Computed values

MS2 run on chalcopyrite LiInTe2 (space group I-42d) finished: volume = 33.1 Å³ per atom
LAK run on iseite (Mn2Mo3O8) finished: computed band gap = 1.28 eV
vdW-DF2 run on SrIn2As2 (space group P63/mmc) finished: bulk modulus = 33 GPa
vdW-DF-cx run on Ca2CuO3 (space group Immm) finished: isotropic shear modulus = 68.9 GPa, isotropic Young's modulus = 174 GPa, isotropic Poisson's ratio = 0.261, elastic constant C11 = 186 GPa, elastic constant C12 = 35.9 GPa, elastic constant C13 = 48.4 GPa
vdW-DF-cx run on Sc2Al (space group P63/mmc) finished: formation energy = -0.36 eV per atom
BEEF-vdW run on villiaumite (NaF) finished: elastic constant C33 = 89.9 GPa, elastic constant C44 = 30.0 GPa, elastic constant C66 = 30.0 GPa; vs measured: C44 = 28.22 GPa
rev-vdW-DF2 run on Cr (space group Im-3m) finished: longitudinal speed of sound = 7.20 km/s, transverse speed of sound = 4.15 km/s, Debye temperature = 602 K; vs measured: longitudinal speed of sound = 6.6 km/s (ultrasonic), transverse speed of sound = 3980 m/s, or 3.98 km/s (A2 (bcc), 323 K), Debye temperature = 610 K
LAK run on YAG (Y3Al5O12) (space group Ia-3d) (remark: without LO-TO splitting) finished: highest zone-center phonon = 866 cm⁻¹; vs measured: highest zone-centre phonon = 857 cm⁻¹ (garnet, powder, 300 K, Raman spectroscopy)